Simulation summary

crystal	space group	case	theory	remark	result	expt.
SiO2	P6222	-	PBE	doubtful	directionally averaged hole effective mass (harmonic mean) 2.843 m_e	-
Zn2SnSiO6	R3	-	MACE-MPA-0 (machine-learned potential)	-	elastic stiffness coefficient c11 287.8 GPa; elastic stiffness coefficient c12 123.8 GPa; elastic stiffness coefficient c13 51.73 GPa; elastic stiffness coefficient c33 187.1 GPa; elastic stiffness coefficient c44 4.69 GPa	-
W2MoN3	P3m1	-2% biaxial strain in the (0001) plane	AM05	-	computed bandgap 0.00 eV	-
RuCuAl2	Amm2	-2% biaxial strain in the (001) plane	PBEsol	-	computed bandgap 0.00 eV	-
ZrHf2O6	C222	at 1.5 GPa	r²SCAN	-	mean atomic volume 24.3 Å³/atom	-
NiIn4	Ccce	+2% biaxial strain in the (001) plane	SevenNet-l3i5 (machine-learned potential)	doubtful: the cell's symmetry or starting geometry may have kept it from a lower structure	strain energy 10.32 meV per atom; half-trace of the in-plane stress tensor (compression negative) 0.967 GPa	-
Fe3CoPtNi	P4mm	-	LDA (VWN)	-	magnetic moment 1.74 μB/atom	-
SiGe5P8	Pm	-	PBE	-	ρ 3.256 g/cm³; average nearest-neighbor distance 2.329 Å; length of lattice vector a 9.880 Å; cell length b 3.801 Å; cell length c 9.948 Å; cell angle beta (conventional cell) 119.3 °	-
Cd3S2Se	C2	-	HSE06@PBE	-	computed bandgap 1.24 eV	-
YAlN2	P4/mmm	-	PBE	-	elastic stiffness coefficient c13 98.79 GPa; elastic stiffness coefficient c33 334.2 GPa; elastic stiffness coefficient c44 144.6 GPa	-
pseudobrookite ferric titanate	-	-	PBE+U	-	mean atomic volume 11.8 Å³/atom	volume = 11.32 Å³/atom (diffraction)
MgLa6Al	P4/mmm	-	PET-OMAD-S (machine-learned potential)	-	mean atomic volume 30.5 Å³/atom	-
A15 vanadium-gallium	-	+2.25% uniaxial strain along [001]	PBE	-	density of states N(E) averaged over approximately E_F ± 0.2 eV 1.835 states/eV per atom; strain energy 2.687 meV per atom; stress along the uniaxial loading direction (positive for tension) 2.726 GPa	-
Y2OTe2	P-6m2	+1% uniaxial strain along [0001]	SevenNet-0+D3(BJ) (machine-learned potential)	-	strain energy 1.064 meV per atom; stress along the uniaxial loading direction (positive for tension) 1.269 GPa	-
CdZn5Sb4	P-42m	-	PBEsol	-	ρ 6.073 g/cm³; average nearest-neighbor distance 2.706 Å; length of lattice vector a 6.394 Å; cell length c 6.196 Å; mean bond length between the Sb site and its 6 nearest neighbours 2.742 Å	-
Au3Zn	R-3m	-	PBEsol	-	elastic stiffness coefficient c13 123.9 GPa; elastic stiffness coefficient c33 242.7 GPa; elastic stiffness coefficient c44 32.37 GPa; ν (Hill average) 0.407; longitudinal wave speed c_L in a polycrystal 3.497 km/s; aggregate shear-wave velocity V_S 1.383 km/s	-